DFT results

We ran DSH on a neutral Ga antisite on the I site (next to 2 Ga, 3 K and 1 Na) in K2NaGaI4 (P2/m) (supercell of 32 atoms) (remark: doubtful) and found that its calculated widest DOS gap near the Fermi level EF is 1.665 eV. We ran PBE0-1/3 on ordered In0.5Ga0.5As (Pmc21) and found that its calculated widest DOS gap near the Fermi level EF is 1.775 eV and its calculated ε(lowest unoccupied) − ε(highest occupied) is 1.775 eV. As measured, In0.5Ga0.5As (alloy) has a band gap of 0.8 eV (polycrystal, 100 K, direct, n = 5e16 to 2.5e18 cm-3, photoconductivity). We ran HSE on a Zn atom occupying a Li lattice site in lithium hexafluorotantalate (LiTaF6) (R-3) (1 out of 4) and found that its calculated widest DOS gap near the Fermi level EF is 7.220 eV, its calculated ε(lowest unoccupied) − ε(highest occupied) is 0.069 eV, its net spin magnetisation per cell is 1 μ_B and its largest atomic spin magnetic moment is 0.271 μ_B. We ran HSE on a neutral Ga vacancy (next to 2 P and 2 Sb) in Ga3Al4P3Sb4 (Cm) (supercell of 42 atoms) and found that its calculated widest DOS gap near the Fermi level EF is 0.774 eV and its calculated ε(lowest unoccupied) − ε(highest occupied) is 0.000 eV. When a Zn atom occupying a Hg lattice site in AgHg2AlSe4 (I-42m) (1 out of 8) is calculated with GW (G₀W₀@r²SCAN), the calculated widest DOS gap near the Fermi level EF is 0.701 eV and the calculated ε(lowest unoccupied) − ε(highest occupied) is 0.701 eV. When a Ni atom occupying an In lattice site in indium digermanate (In2Ge2O7) (Fd-3m) (1 out of 8) is calculated with GGA-PBEsol, the calculated widest DOS gap near the Fermi level EF is 0.652 eV and the calculated ε(lowest unoccupied) − ε(highest occupied) is 0.282 eV. As measured, undoped In2Ge2O7 (C2/m) has a band gap of 4.43 eV. We ran DD-r²SCANH on N substituting for O in Cs2UO2Cl4 (C2/m) (12.5% N) (remark: doubtful) and found that its calculated widest DOS gap near the Fermi level EF is 4.247 eV. We ran DD-r²SCANH on a neutral Ag vacancy in AgMnBr3 (C2/m) (30-atom cell) and found that its calculated widest DOS gap near the Fermi level EF is 3.887 eV, its calculated ε(lowest unoccupied) − ε(highest occupied) is 0.000 eV, its net spin magnetisation per cell is 29 μ_B and its largest atomic spin magnetic moment is 4.553 μ_B. We ran DD-r²SCANH on a Te atom occupying a Sn lattice site in rutile tin(IV) oxide (P42/mnm) (1 out of 8) and found that its calculated widest DOS gap near the Fermi level EF is 2.683 eV and its calculated ε(lowest unoccupied) − ε(highest occupied) is 2.683 eV. As measured, undoped SnO2 (tetragonal, P42/mnm) has a band gap of 3.6 eV. When a neutral Sn-on-Pb antisite (site 1 of 2) in Pb4SnS5 (C2/m) (30-atom cell) is calculated with r²SCAN0, the calculated widest DOS gap near the Fermi level EF is 1.251 eV and the calculated ε(lowest unoccupied) − ε(highest occupied) is 1.251 eV. Experiment gives undoped Pb0.8Sn0.2S (alloy, Pnma) a band gap of 1.22 eV (295 K, diffuse reflectance). We ran r²SCAN+rVV10 on ReO3-type aluminium trifluoride and found that its calculated widest DOS gap near the Fermi level EF is 8.580 eV and its calculated ε(lowest unoccupied) − ε(highest occupied) is 8.580 eV. Experimentally, AlF3 (R-3c) has a band gap of 11.0 eV (approximate value). When Mg2SnSiN4 (I-42m) is calculated with HSEsol, the calculated widest DOS gap near the Fermi level EF is 2.620 eV and the calculated ε(lowest unoccupied) − ε(highest occupied) is 2.620 eV. When a neutral S vacancy (2-fold site) in PtGeS2Se (C2/m) (supercell of 30 atoms) is calculated with r²SCAN+rVV10, the calculated widest DOS gap near the Fermi level EF is 0.418 eV and the calculated ε(lowest unoccupied) − ε(highest occupied) is 0.331 eV. When a Se atom occupying an As lattice site in Zn2Si2P3As (C2) (1 out of 4) is calculated with HLE16, the calculated widest DOS gap near the Fermi level EF is 1.893 eV and the calculated ε(lowest unoccupied) − ε(highest occupied) is 0.000 eV. We ran r²SCAN+rVV10 on a P atom occupying a Se lattice site (next to 1 Bi and 2 Sb) in Bi3Sb3Se2Te7 (Cm) (1 out of 6) and found that its calculated widest DOS gap near the Fermi level EF is 0.562 eV and its calculated ε(lowest unoccupied) − ε(highest occupied) is 0.000 eV. We ran HSE12s on a Zn atom occupying a Cd lattice site (site 5 of 5) in ordered CdSe0.375Te0.625 (Cm) (1 out of 16) and found that its calculated widest DOS gap near the Fermi level EF is 1.462 eV and its calculated ε(lowest unoccupied) − ε(highest occupied) is 1.462 eV. When a B atom occupying a Zn lattice site (site 2 of 3) in Zn3S2Se (P21) (1 out of 12) is calculated with HSE, the calculated widest DOS gap near the Fermi level EF is 2.715 eV and the calculated ε(lowest unoccupied) − ε(highest occupied) is 0.000 eV. We ran r²SCAN0 on a Cl atom occupying an O lattice site (site 3 of 4) in shortite Na2Ca2C3O9 (2.78% Cl substitution) (remark: doubtful: the cell isn't fully relaxed) and found that its calculated widest DOS gap near the Fermi level EF is 4.717 eV, its calculated ε(lowest unoccupied) − ε(highest occupied) is 4.717 eV, its net spin magnetisation per cell is 1 μ_B and its largest atomic spin magnetic moment is 0.226 μ_B. Measurements on undoped Na2Ca2C3O9 (Amm2) find an optical gap of 6.05 eV (powder, UV cutoff edge in diffuse reflectance). We ran HSE on a Lu atom occupying a Sc lattice site in Rb2YScSe4 (P2/m) (1 out of 4) and found that its calculated widest DOS gap near the Fermi level EF is 2.611 eV and its calculated ε(lowest unoccupied) − ε(highest occupied) is 2.611 eV. We ran HSE on a neutral I vacancy (next to 1 Mg and 2 V) in a sheet of MgVI4 (supercell of 36 atoms) and found that its calculated widest DOS gap near the Fermi level EF is 1.691 eV, its calculated ε(lowest unoccupied) − ε(highest occupied) is 1.570 eV, its net spin magnetisation per cell is 19 μ_B and its largest atomic spin magnetic moment is 2.996 μ_B. When Hf4SnSe10 (C2/m) is calculated with r²SCAN+rVV10, the calculated widest DOS gap near the Fermi level EF is 0.439 eV and the calculated ε(lowest unoccupied) − ε(highest occupied) is 0.439 eV. When a Fe atom occupying a Sn lattice site in Ca6SnO8 (Fm-3m) (1 out of 4) is calculated with HSE (remark: doubtful), the calculated widest DOS gap near the Fermi level EF is 2.815 eV. We ran HSE on a Cr atom occupying a Zr lattice site in barium zirconium oxide (BaZrO3) (I4/mcm) (1 out of 8) (remark: doubtful) and found that its calculated widest DOS gap near the Fermi level EF is 2.456 eV. When undoped BaZrO3 (perovskite, Pm-3m) is measured, the band gap is 5.0 eV (powder, optical spectroscopy). We ran HSE on a Li atom occupying a Ga lattice site in SC16 gallium monoarsenide (1 out of 32) (remark: doubtful) and found that its calculated widest DOS gap near the Fermi level EF is 0.403 eV. In the lab, undoped GaAs (F-43m) shows a band gap of 1.42 eV (296 K, photoluminescence peak). We ran HISS on Pd substituting for Ni (site 1 of 3) in Mg3Ni5O8 (R-3m) (1 in 10) (remark: not the ground state) and found that its calculated widest DOS gap near the Fermi level EF is 4.196 eV, its calculated ε(lowest unoccupied) − ε(highest occupied) is 4.196 eV, its net spin magnetisation per cell is 16 μ_B and its largest atomic spin magnetic moment is 1.774 μ_B. When Ge substituting for O in AgNCO (Cmcm) (1 in 8) is calculated with HSE06+D3 (remark: doubtful: the cell isn't fully relaxed), the calculated widest DOS gap near the Fermi level EF is 1.677 eV and the calculated ε(lowest unoccupied) − ε(highest occupied) is 1.677 eV. As measured, undoped AgNCO (Cmcm) has an optical gap of 4.0 eV (optical). When a Br atom occupying a P lattice site in chalcopyrite-type zinc germanium diphosphide (1 out of 16) is calculated with r²SCAN, the calculated widest DOS gap near the Fermi level EF is 0.445 eV and the calculated ε(lowest unoccupied) − ε(highest occupied) is 0.411 eV. When undoped ZnGeP2 (chalcopyrite, I-42d) is measured, the band gap is 2.2 eV (298 K). We ran HSE on a Sc atom occupying an In lattice site in delafossite silver indium oxide (R-3m) (1 out of 7) and found that its calculated widest DOS gap near the Fermi level EF is 1.942 eV and its calculated ε(lowest unoccupied) − ε(highest occupied) is 1.942 eV. Measurements on AgInO2 (R-3m) find an optical gap of 2.1 eV (from a Tauc plot, at an unstated temperature, by diffuse reflectance, on a powder). We ran HSE12s on a Sn atom occupying a Nb lattice site in Ba2LaNbO6 (C2/m) (25% Sn substitution) and found that its calculated widest DOS gap near the Fermi level EF is 4.260 eV, its calculated ε(lowest unoccupied) − ε(highest occupied) is 0.000 eV, its net spin magnetisation per cell is 1 μ_B and its largest atomic spin magnetic moment is 0.151 μ_B. When a neutral O vacancy in Li3MoO3F3 (R3) (supercell of 40 atoms) is calculated with HISS, the calculated widest DOS gap near the Fermi level EF is 3.686 eV and the calculated ε(lowest unoccupied) − ε(highest occupied) is 2.372 eV. We ran r²SCAN on a neutral Se vacancy (site 5 of 5) in SnGe5SSe5 (Pm) (supercell of 24 atoms) and found that its calculated widest DOS gap near the Fermi level EF is 0.543 eV and its calculated ε(lowest unoccupied) − ε(highest occupied) is 0.543 eV. We ran r²SCAN+rVV10 on Ga substituting for Al in Ca3Al3Si2NbO14 (P321) (1 in 6) and found that its calculated widest DOS gap near the Fermi level EF is 4.426 eV and its calculated ε(lowest unoccupied) − ε(highest occupied) is 4.426 eV.